TiWVC3 in #156; r2SCAN; unit-cell edge length a 3.022 Å; unit cell dimension c 7.427 Å; ρ 9.007 g/cm3; mean nearest-neighbour distance 2.130 Å; shortest W nearest-neighbour distance 2.157 Å; longest W–X distance (X = first-shell neighbor) 2.163 Å
KCdP in #194; HSE06; unit-cell edge length a 4.402 Å; unit cell dimension c 10.09 Å; ρ 3.580 g/cm3; mean nearest-neighbour distance 2.888 Å
Co4Rh in #87, (001) plane strained biaxially by -1%; r2SCAN; unit-cell edge length a 5.651 Å; unit cell dimension c 3.621 Å; ρ 9.727 g/cm3; mean nearest-neighbour distance 2.484 Å; shortest Rh nearest-neighbour distance 2.531 Å; longest Rh–X distance (X = first-shell neighbor) 2.556 Å
In4N2PAs in #82; r2SCAN; unit-cell edge length a 5.529 Å; unit cell dimension c 10.76 Å; ρ 5.990 g/cm3; mean nearest-neighbour distance 2.291 Å
half-Heusler YPtSb; r2SCAN; unit-cell edge length a 6.585 Å; ρ 9.440 g/cm3; mean nearest-neighbour distance 2.851 Å; shortest Y nearest-neighbour distance 2.851 Å; longest Y–X distance (X = first-shell neighbor) 2.851 Å; vs measured: a = 6.538 Å (polycrystal, powder X-ray diffraction at room temperature)
RuGa2 in #70, at p = 3 GPa; r2SCAN; unit-cell edge length a 4.701 Å; b lattice parameter 8.131 Å; unit cell dimension c 8.654 Å; ρ 9.658 g/cm3; mean nearest-neighbour distance 2.548 Å; shortest Ru nearest-neighbour distance 2.548 Å; vs measured: RuGa2 (orthorhombic TiSi2 type, Fddd): a = 8.19, c = 8.712 Å (ceramic, powder XRD, on the paper's own axes)
In3NAs2 in #156, uniaxially strained by -1.5% along [0001]; PBEsol; unit-cell edge length a 4.045 Å; unit cell dimension c 9.928 Å; ρ 5.999 g/cm3; mean nearest-neighbour distance 2.392 Å; shortest As nearest-neighbour distance 2.553 Å; longest As–X distance (X = first-shell neighbor) 2.620 Å
Pb4CdSTe4 in #166, (0001) plane strained biaxially by +1.6%; HSE06; unit-cell edge length a 4.540 Å; unit cell dimension c 53.70 Å; ρ 7.712 g/cm3; mean nearest-neighbour distance 3.135 Å; shortest Te nearest-neighbour distance 3.083 Å; longest Te–X distance (X = first-shell neighbor) 3.262 Å
Rb2NbCl6 in #225; r2SCAN; unit-cell edge length a 10.07 Å; ρ 3.100 g/cm3; mean nearest-neighbour distance 2.672 Å; vs measured: a = 10.074 Å (300 K, powder X-ray diffraction)
ordered AlP0.5Sb0.5 in #122; HSE06; unit-cell edge length a 5.822 Å; unit cell dimension c 11.55 Å; ρ 3.505 g/cm3; mean nearest-neighbour distance 2.458 Å; average distance from Al to its 4 nearest neighbors 2.521 Å
Hf2SnS2Se4 in #156; r²SCAN+D3(BJ); unit-cell edge length a 3.729 Å; unit cell dimension c 18.35 Å; ρ 6.430 g/cm3; mean nearest-neighbour distance 2.626 Å; shortest Sn nearest-neighbour distance 2.594 Å; longest Sn–X distance (X = first-shell neighbor) 2.681 Å
MgYCu4 in #216; r2SCAN; unit-cell edge length a 7.168 Å; ρ 6.625 g/cm3; mean nearest-neighbour distance 2.662 Å
AgAlSnS4 in #82; r2SCAN; unit-cell edge length a 5.787 Å; unit cell dimension c 10.11 Å; ρ 3.746 g/cm3; mean nearest-neighbour distance 2.325 Å; shortest Sn nearest-neighbour distance 2.415 Å; longest Sn–X distance (X = first-shell neighbor) 2.415 Å
Cu2GaBTe4 in I-4; r2SCAN; unit-cell edge length a 5.844 Å; unit cell dimension c 11.44 Å; ρ 6.102 g/cm3; mean nearest-neighbour distance 2.415 Å; shortest Ga nearest-neighbour distance 2.631 Å; longest Ga–X distance (X = first-shell neighbor) 2.631 Å
CsKH2I4 in I422; r2SCAN; unit-cell edge length a 8.251 Å; unit cell dimension c 9.280 Å; ρ 3.583 g/cm3; mean nearest-neighbour distance 2.400 Å
LiCuSc2Se4 in #121; r2SCAN; unit-cell edge length a 5.924 Å; unit cell dimension c 11.48 Å; ρ 3.928 g/cm3; mean nearest-neighbour distance 2.493 Å; shortest Cu nearest-neighbour distance 2.447 Å; longest Cu–X distance (X = first-shell neighbor) 2.447 Å
Cd4Hg2S3TeSe2 in Cm, -3.6% biaxial strain in the (001) plane; r2SCAN; unit-cell edge length a 21.53 Å; b lattice parameter 4.158 Å; unit cell dimension c 7.263 Å; ρ 6.294 g/cm3; mean nearest-neighbour distance 2.553 Å; shortest Te nearest-neighbour distance 2.747 Å
NbW2Mo5 in #139; r2SCAN; unit-cell edge length a 6.343 Å; unit cell dimension c 6.341 Å; ρ 12.24 g/cm3; mean nearest-neighbour distance 2.746 Å
AgAlSnTe4 in #82; r2SCAN; unit-cell edge length a 6.328 Å; unit cell dimension c 11.88 Å; ρ 5.335 g/cm3; mean nearest-neighbour distance 2.685 Å; average distance from Te to its 3 nearest neighbors 2.744 Å
Hf2N2O in I4/mmm; r2SCAN; unit-cell edge length a 3.991 Å; unit cell dimension c 10.85 Å; ρ 7.703 g/cm3; mean nearest-neighbour distance 2.021 Å; average distance from O to its 2 nearest neighbors 1.943 Å
CaZrN2 in #166; HSE06; unit-cell edge length a 3.300 Å; unit cell dimension c 16.77 Å; ρ 5.019 g/cm3; mean nearest-neighbour distance 2.308 Å; average distance from Ca to its 6 nearest neighbors 2.488 Å
ordered Cd0.5Zn0.5Se in #115; r2SCAN; unit-cell edge length a 4.147 Å; unit cell dimension c 5.967 Å; ρ 5.431 g/cm3; mean nearest-neighbour distance 2.515 Å; shortest Se nearest-neighbour distance 2.473 Å; longest Se–X distance (X = first-shell neighbor) 2.641 Å
FrRb2Br3 in #164; r2SCAN; unit-cell edge length a 5.006 Å; unit cell dimension c 12.39 Å; ρ 3.915 g/cm3; mean nearest-neighbour distance 3.518 Å; average distance from Br to its 6 nearest neighbors 3.554 Å
α-PtO2 in #186, (0001) plane strained biaxially by +2%; r²SCAN+D3(BJ); unit-cell edge length a 3.191 Å; unit cell dimension c 8.112 Å; ρ 10.54 g/cm3; mean nearest-neighbour distance 2.049 Å; shortest Pt nearest-neighbour distance 2.049 Å; longest Pt–X distance (X = first-shell neighbor) 2.050 Å; vs measured: unstrained PtO2 (P-3m1): density 10.2 g/cm³; unstrained PtO2 (P63mc): a = 3.1, c = 8.32 Å (powder)